PBEsol run on orthorhombic VNbO4 in Cmmm, +1% (001) biaxial strain, out-of-plane dimension fixed finished: net moment = 0.3 μB/atom
SCAN run on cubic FeCl3 in Pm-3m, pressurized to 6 GPa finished: net moment = 0.0 μB/atom
PBE run on Nb3FeCo3B7 in Cmcm finished: net moment = 0.0 μB/atom
rev-vdW-DF2 run on Co3Ni2Pd in P-3m1 finished: net moment = 1.1 μB/atom
PBE run on L10 FePt in P4/mmm, (001) biaxial strain, ε = +1% finished: net moment = 1.7 μB/atom; vs measured: unstrained FePt (P4/mmm): net moment = 1.7 μB/atom
PBE0 run on trigonal MgMnTe2 in P3m1 (remark: not the ground state) finished: net moment = 1.2 μB/atom
PBE run on tetragonal La2FeScO6 in P4/mmm finished: net moment = 0.2 μB/atom
PBEsol run on Fe2CoNi in P4/mmm, +1% uniaxial strain along [001], other dimensions held finished: net moment = 1.9 μB/atom
LDA+U run on Zr2WTiO8 in Pm finished: net moment = 0.0 μB/atom
r2SCAN run on cubic CoGe in Pm-3m finished: net moment = 0.5 μB/atom
PBEsol run on CsErSe4 in P4/nbm, -1.6% uniaxial strain along [001] (remark: not the ground state) finished: net moment = 0.5 μB/atom
PBE run on rhombohedral YNiO3 in R-3c, fixed LaNiO3 cell finished: net moment = 0.1 μB/atom